Q: What does r2SCAN+U give for Li3Ni3ReO8 (R-3m)?
A: The magnetization M is 0.00 μB per atom.

Q: What does r²SCAN give for TiWO₄ (I4₁md)?
A: The max. atomic moment is 0.53 μ_B, the μ_0M_s is 0.00 T, the abs(P(EF)) is 0.0 % and the lowest energy among non-FM spin configurations, referenced to FM is -6 meV per magnetic atom.

Task: estimate the r2SCAN+rVV10 result for PdTcCl₆ (P-1).
Answer: calculated density 3.86 g cm⁻³ and atomization energy per atom 3.23 eV atom⁻¹

Q: What does r²SCAN give for Th₂Ru₃Os₃B₂ (R-3m)?
A: The magnetization M is 0.00 μB per atom.

Task: estimate the r²SCAN result for RhIr₃S₆ (R3).
Answer: formation energy from the elements -0.54 eV atom⁻¹

Q: What does r²SCAN give for TlTaS₃ (Cmc2₁) (without spin polarization)?
A: The calculated density is 5.77 g cm⁻³ and the atomization energy per atom is 4.70 eV atom⁻¹.

Task: estimate the r²SCAN result for palladium sulfate (C2/c).
Answer: calculated density 3.95 g cm⁻³ and atomization energy per atom 4.13 eV atom⁻¹

Task: estimate the GGA-PBE result for K₂MnO₂ (Ibam).
Answer: calculated density 3.13 g cm⁻³, formation energy ΔEcp relative to the most competing phases 94 meV atom⁻¹ and atomization energy per atom 3.66 eV atom⁻¹

Task: estimate the r²SCAN result for Lu₂Ru₃Zn (P6₃/mmc) (without spin polarization).
Answer: calculated density 11.67 g cm⁻³, atomization energy per atom 5.19 eV atom⁻¹ and Fermi-level density of states 1.22 per eV per atom

Task: estimate the GGA-PBE result for K3Zn2F7 (I4/mmm).
Answer: volume per atom 15.3 Å3/atom
Experimentally, it has a volume of 14.60 Å³/atom (diffraction).

Task: estimate the r²SCAN result for BaHg₂Sb₂ (Pnma).
Answer: formation energy from the elements -0.53 eV atom⁻¹

Task: estimate the r²SCAN result for manganese aluminate (I-4).
Answer: magnetization M 0.00 μB per atom

Q: What does r2SCAN+U give for NiMnFe3VO8 (P-1)?
A: The calculated density is 5.15 g cm⁻³.

Task: estimate the the Bethe-Salpeter equation (on r2SCAN's bands, from HSE06's gap) result for Hg₃S₂F₂ (I2₁3) (gap: HSE06).
Answer: first bright exciton energy (based on the HSE06 gap) 3.20 eV

Q: What does r²SCAN give for LiYCoH₅ (P4/nmm)?
A: The formation energy from the elements is -0.46 eV atom⁻¹.

Task: estimate the r²SCAN result for CuGaBr4 (P-42c).
Answer: formation energy from the elements -0.77 eV atom⁻¹